First-principles data

[PBEsol] Lu6CoO12 (R-3) (remark: without LO-TO splitting): highest phonon wavenumber at q = 0 (without LO–TO splitting) = 604 cm⁻¹
[r²SCAN] trigonal Hg5 Mg1 Se4 Te2 (P3m1, no. 156), +2% biaxial strain in (0001), no Poisson relaxation (remark: without LO-TO splitting): highest phonon wavenumber at q = 0 (without LO–TO splitting) = 233 cm⁻¹
[PBEsol] tetragonal Ag1 In1 Y4 (P4/mmm, no. 123) (remark: without LO-TO splitting): highest phonon wavenumber at q = 0 (without LO–TO splitting) = 145 cm⁻¹
[PBEsol] tetragonal ordered ZnS0.5Se0.25Te0.25 (P-4m2, no. 115) (remark: without LO-TO splitting): highest phonon wavenumber at q = 0 (without LO–TO splitting) = 306 cm⁻¹
[MACE-MPA-0+D3(BJ) (machine-learned potential)] rhombohedral Sb2 Se2 Te1 (R-3m, no. 166), shear strain of +3% between the [11-20] and [0001] directions (remark: without LO-TO splitting): highest phonon wavenumber at q = 0 (without LO–TO splitting) = 199 cm⁻¹
[PBEsol] pyrite-type PbO2, shear strain of +4.5% between the [110] and [001] directions (remark: without LO-TO splitting): highest phonon wavenumber at q = 0 (without LO–TO splitting) = 541 cm⁻¹; vs observed: unstrained PbO2 (P42/mnm): highest zone-centre phonon = 653 cm⁻¹ (Raman)
[PBEsol] Ruddlesden-Popper Ba2SnO4 (I4/mmm), +0.8% biaxial strain in the (001) plane (remark: without LO-TO splitting): highest phonon wavenumber at q = 0 (without LO–TO splitting) = 571 cm⁻¹
[r²SCAN] trigonal ordered MgS0.5Te0.5 (P3m1, no. 156) (remark: without LO-TO splitting): highest phonon wavenumber at q = 0 (without LO–TO splitting) = 369 cm⁻¹
[r²SCAN] trigonal In4 N1 P3 (P3m1, no. 156) (remark: without LO-TO splitting): highest phonon wavenumber at q = 0 (without LO–TO splitting) = 512 cm⁻¹
[PBEsol] orthorhombic Si2 V1 (Fddd, no. 70), ε_biax = -0.5% in the (100) plane (remark: without LO-TO splitting): highest phonon wavenumber at q = 0 (without LO–TO splitting) = 486 cm⁻¹
[r²SCAN] alpha-PbF2 (Pnma, no. 62) (remark: without LO-TO splitting): highest phonon wavenumber at q = 0 (without LO–TO splitting) = 357 cm⁻¹; vs observed: PbF2 (Fm-3m): highest zone-centre phonon = 257 cm⁻¹ (300 K, Raman scattering)
[PBEsol] rhombohedral Pb4 Se2 Sn1 Te3 (R3m, no. 160), ε_biax = -3% in the (0001) plane (remark: without LO-TO splitting): highest phonon wavenumber at q = 0 (without LO–TO splitting) = 147 cm⁻¹